Simulation summary

According to r2SCAN, LaMnNi2 [P4/mmm] has a largest site-resolved magnetic moment of 3.66 μB, a magnetization of 0.03 T, a magnitude of the spin polarisation P at the Fermi energy of 6 % and an E(lowest non-FM order) − E(FM) of -145 meV per magnetic atom. At the r²SCAN+U level, Co2IrO4 [Imma] shows a largest site-resolved magnetic moment of 2.58 μB, a magnetization of 0.00 T and an E(lowest non-FM order) − E(FM) of -28 meV per magnetic atom. According to r2SCAN, Fe3Sc2Si3 [C2/m] has a largest site-resolved magnetic moment of 2.48 μB, a magnetization of 0.00 T, a magnitude of the spin polarisation P at the Fermi energy of 0.00 % and an E(lowest non-FM order) − E(FM) of -30 meV per magnetic atom. At the r2SCAN level, BCo2Ga [P-3m1] shows a largest site-resolved magnetic moment of 0.66 μB, a magnetization of 0.00 T, a magnitude of the spin polarisation P at the Fermi energy of 0.00 % and an E(lowest non-FM order) − E(FM) of -18 meV per magnetic atom. In the lab, Y2Ru2O7 (Fd-3m) shows an ordered moment of 1.36 μB (cubic pyrochlore, for Ru, neutron powder diffraction). At the r2SCAN level, Y2Ru2O7 [Fd-3m] (remark: the magnetic order is undecided) shows a largest site-resolved magnetic moment of 1.18 μB and a magnetization of 0.00 T. In experiments on Mn2AlB2 (Cmmm), the ordered moment is 0.71 μB (for Mn, 1.6 K, neutron powder diffraction). At the r2SCAN level, MAB phase manganese aluminium boride [Cmmm] shows a largest site-resolved magnetic moment of 2.39 μB, a magnetization of 0.00 T, a magnitude of the spin polarisation P at the Fermi energy of 0.00 % and an E(lowest non-FM order) − E(FM) of -139.3 meV per magnetic atom. At the r2SCAN level, Ti3Mo2Mn4Al3C6 [Cmcm] shows a largest site-resolved magnetic moment of 2.14 μB, a magnetization of 0.00 T, a magnitude of the spin polarisation P at the Fermi energy of 0.00 % and an E(lowest non-FM order) − E(FM) of -79 meV per magnetic atom. According to r²SCAN+rVV10, La3NbS5 [Pnma] has a largest site-resolved magnetic moment of 0.93 μB, a magnetization of 0.00 T, a magnitude of the spin polarisation P at the Fermi energy of 0.00 % and an E(lowest non-FM order) − E(FM) of -39.6 meV per magnetic atom. At the r²SCAN+U level, Mg3O4V [R-3m] shows a largest site-resolved magnetic moment of 2.17 μB, a magnetization of 0.00 T and an E(lowest non-FM order) − E(FM) of -280 meV per magnetic atom. At the r2SCAN level, Sc4Si3 [Pnma] shows a largest site-resolved magnetic moment of 0.25 μB, a magnetization of 0.12 T, a magnitude of the spin polarisation P at the Fermi energy of 38 % and an E(lowest non-FM order) − E(FM) of 4 meV per magnetic atom. According to PBEsol, Al2FeRh [P4/mmm] has a largest site-resolved magnetic moment of 0.41 μB, a magnetization of 0.09 T, a magnitude of the spin polarisation P at the Fermi energy of 62 % and an E(lowest non-FM order) − E(FM) of 5 meV per magnetic atom. According to r2SCAN, LaCu2InO5 [P-1] has a largest site-resolved magnetic moment of 0.61 μB, a magnetization of 0.03 T and an E(lowest non-FM order) − E(FM) of -45 meV per magnetic atom. According to r²SCAN+rVV10, AlBCoCrSe6 [P-1] (remark: the magnetic order is undecided) has a largest site-resolved magnetic moment of 2.99 μB, a magnetization of 0.17 T, a magnitude of the spin polarisation P at the Fermi energy of 23 % and an E(lowest non-FM order) − E(FM) of 4 meV per magnetic atom. According to r2SCAN, Ag2F4Rb [P2_1/m] (remark: the magnetic order is undecided) has a largest site-resolved magnetic moment of 0.31 μB, a magnetization of 0.10 T, a magnitude of the spin polarisation P at the Fermi energy of 61 % and an E(lowest non-FM order) − E(FM) of 1 meV per magnetic atom. At the r²SCAN+U level, O4Sr2V [I4/mmm] shows a largest site-resolved magnetic moment of 0.77 μB, a magnetization of 0.00 T and an E(lowest non-FM order) − E(FM) of -9.5 meV per magnetic atom. At the r2SCAN level, Cu2WO6 [P21] shows a largest site-resolved magnetic moment of 0.67 μB, a magnetization of 0.12 T and an E(lowest non-FM order) − E(FM) of -31 meV per magnetic atom. According to r²SCAN+rVV10, Bi2CoRh [P-3m1] has a largest site-resolved magnetic moment of 1.64 μB, a magnetization of 0.24 T, a magnitude of the spin polarisation P at the Fermi energy of 16 % and an E(lowest non-FM order) − E(FM) of 4 meV per magnetic atom. At the r2SCAN level, Mo3Co [Pm-3n] shows a largest site-resolved magnetic moment of 1.71 μB, a magnetization of 0.44 T, a magnitude of the spin polarisation P at the Fermi energy of 26 % and an E(lowest non-FM order) − E(FM) of 49 meV per magnetic atom. At the r²SCAN+U level, F6NiPd2 [P2_1/c] shows a largest site-resolved magnetic moment of 1.74 μB, a magnetization of 0.00 T and an E(lowest non-FM order) − E(FM) of -16 meV per magnetic atom. According to r2SCAN, YMn2Co [Cmcm] has a largest site-resolved magnetic moment of 3.65 μB, a magnetization of 0.00 T, a magnitude of the spin polarisation P at the Fermi energy of 0.00 % and an E(lowest non-FM order) − E(FM) of -116 meV per magnetic atom. According to r2SCAN, Y4Co9Ni4Cu4Al3 [P6/mmm] (remark: the magnetic order is undecided) has a largest site-resolved magnetic moment of 1.75 μB, a magnetization of 0.00 T, a magnitude of the spin polarisation P at the Fermi energy of 0.00 % and an E(lowest non-FM order) − E(FM) of -10.3 meV per magnetic atom. According to r²SCAN+U, Ba2CrFeO5 [Imma] has a largest site-resolved magnetic moment of 3.59 μB, a magnetization of 0.00 T and an E(lowest non-FM order) − E(FM) of -177 meV per magnetic atom. At the r²SCAN+U level, BeO20Ti11 [P-1] shows a largest site-resolved magnetic moment of 0.65 μB, a magnetization of 0.00 T and an E(lowest non-FM order) − E(FM) of -24 meV per magnetic atom. According to r²SCAN+U+rVV10, Zn2MnSnO6 [R3] has a largest site-resolved magnetic moment of 2.65 μB, a magnetization of 0.33 T and an E(lowest non-FM order) − E(FM) of 1 meV per magnetic atom.